First-principles data

crystal, symmetry, case, functional, remark, result, expt.
Al4PAs2Sb, Pm, +2.4% uniaxial strain along [001], DFT (LDA), doubtful, orientationally averaged effective hole mass (harmonic average) 0.376 m0, -
trigonal Ge2In2O5, P-3m1, -, rVV10, -, "D_calc 6.014 g/cm^3; average nearest-neighbor distance ⟨dNN⟩ 2.274 Å; lattice parameter along the a axis 3.390 Å; unit-cell edge length c 12.62 Å; ⟨dNN⟩ (In site, 3-fold coordination) 2.110 Å", -
HfZrTi2O8, Pmm2, -, DFT-PBEsol, -, volume 10.3 A^3/atom, -
hexagonal Hf5ZrN6, P-6m2, -, MACE-MPA-0 (machine-learned potential), -, formation energy per atom -1.77 eV per atom, -
MnFeTe2, -, "free-standing 2D crystal, uniaxial ΔL/L0 = -1% along the in-plane direction orthogonal to a shortest lattice vector", DFT-PBE, -, computed bandgap energy 0.00 eV, -
cubic SrCuSb, F-43m, -, PET-OMat-S (machine-learned potential), -, GH 10.13 GPa; VRH-averaged elastic modulus E 28.31 GPa; elastic tensor component C11 96.07 GPa; elastic tensor component C12 20.62 GPa; elastic tensor component C44 2.35 GPa; Poisson's ratio (Voigt–Reuss–Hill average) 0.397, "SrCuSb (P63/mmc): shear modulus = 35 GPa (polycrystal, 99% dense, 295 K, sing-around ultrasonics), Young's modulus = 85 GPa (polycrystal, 99% dense, 295 K, sing-around ultrasonics)"
Mg3As2, Pn-3m, -, HSE06@PBE, -, computed minimum direct band gap 1.503 eV, "Mg3As2 (cubic, Ia-3): band gap = 2.6 eV"
cubic Be4TeO7, F-43m, under 3 GPa pressure, DFT-PBEsol, -, volume 9.0 A^3/atom, Be4TeO7 (F-43m) at ambient pressure: volume = 9.06 Å³/atom (diffraction)
ScGa3O6, Cm, "+3% biaxial strain in the (001) plane, other dimensions held", DFT-PBEsol, doubtful, orientationally averaged effective hole mass (harmonic average) 1.050 m0, -
La2CoHfO6, Fm-3m, on the lattice of La2CoTiO6, DFT (r2SCAN), -, magnetization M 0.10 μ_B/atom, -
monoclinic Sc2InAlN4, C2/m, -, DFT-PBE, -, formation energy per atom -1.08 eV per atom, -
karrooite (MgTi2O5), Cmcm, -1% equibiaxial strain in (100), DFT (r2SCAN), doubtful, electron effective mass 1.88 m0, -
tetragonal YTaO4, P-4m2, -, DFT-PBEsol, -, volume 11.3 A^3/atom, YTaO4 (P2/c): volume = 12.22 Å³/atom (diffraction)
Ba2SnTiO6, P4/mmm, at 4 GPa, PET-MAD-S 1.6+D3(BJ) (machine-learned potential), -, volume 13.0 A^3/atom, -
cubic K2AuInCl6, Fm-3m, -, DFT (r2SCAN), -, formation energy per atom -1.42 eV per atom, -
hexagonal ordered Ge1.5Si1.5N4, P-6, -, DFT-PBE, -, volume 11.7 A^3/atom, -
V2O5, Cmmm, -, MACE-MPA-0 (machine-learned potential), without LO-TO splitting, highest optical phonon frequency at Γ 623 cm^-1, "V2O5 (layered V2O5 (PDF 41-1426), Pmmn): highest zone-centre phonon = 996 cm⁻¹ (powder, operando Raman spectroscopy)"
trigonal SiSSe, P3m1, -, r²SCAN0, -, computed minimum direct band gap 3.153 eV, -
B2 CsCl, -, +0.75% equibiaxial strain in (110), GW (G0W0 from PBE), -, computed bandgap energy 7.44 eV, unstrained CsCl (Pm-3m): band gap = 8.3 eV
fluorite-type NiSi2, -, -, AM05, -, volume 13.0 A^3/atom, volume = 13.17 Å³/atom (diffraction)
tetragonal CaH2, P4_2/mnm, -, PBE+D3(BJ), doubtful: it includes the strain energy of another functional's geometry, ΔE (vs. Pnma phase) 159.8 meV/atom, -
tetragonal ordered W0.75Mo0.25O3, P4/mmm, -, DFT-PBE, -, formation energy per atom -2.10 eV per atom, -
triclinic Sc8InGaAl2N12, P-1, -3% equibiaxial strain in (001), PET-OMat-S (machine-learned potential), -, volume 10.5 A^3/atom, -
orthorhombic Cd2SnZnO4, Pmm2, "ε_[001] = -0.5%, uniaxial", PBE+D3(BJ), -, lattice parameter along the a axis 3.567 Å; b lattice parameter 7.451 Å; unit-cell edge length c 4.688 Å; D_calc 6.303 g/cm^3; average nearest-neighbor distance ⟨dNN⟩ 2.068 Å; minimum first-shell distance around Cd 2.158 Å, -
trigonal ordered InSe0.25S0.75, P-3m1, -, r²SCAN+D3(BJ), -, lattice parameter along the a axis 3.908 Å; unit-cell edge length c 32.93 Å; D_calc 4.837 g/cm^3; average nearest-neighbor distance ⟨dNN⟩ 2.552 Å; minimum first-shell distance around S 2.529 Å; distance from S to its farthest first-shell neighbor 2.529 Å, -
orthorhombic PtAgCuAl, Pmmm, "ε_[010] = -0.8%, uniaxial", DFT-PBEsol, -, electronic density of states near the Fermi level (within about 0.2 eV) 0.388 states/eV per atom; average vF 6.860 10⁵ m/s; strain energy Es 0.125 meV/atom; tension-positive uniaxial stress -0.505 GPa, -
trigonal Mo2SSe2Te, P3m1, "P3m1-type order, 4% pairs of dissimilar atoms", DFT-PBE, doubtful: the gap is so narrow that the bands may be crossed or inverted, computed bandgap energy 0.12 eV, -
CSi7, P3m1, at 3 GPa, PET-OMat-S (machine-learned potential), -, volume 17.3 A^3/atom, -
rhombohedral Bi3SbS6, R3m, -, PBE+D3, -, orientationally averaged effective hole mass (harmonic average) 0.325 m0, -
tetragonal CdCoF4, P4/mmm, -, DFT (LDA), -, lattice parameter along the a axis 3.571 Å; unit-cell edge length c 5.155 Å; D_calc 6.250 g/cm^3; average nearest-neighbor distance ⟨dNN⟩ 2.162 Å, -
InSc2BN4, Cm, "+1.5% biaxial strain in the (010) plane, other dimensions held", r²SCANh, -, computed bandgap energy 1.68 eV, -
W2MoS6, -, free-standing 2D crystal, DFT-PBEsol, -, electron effective mass 0.40 m0, -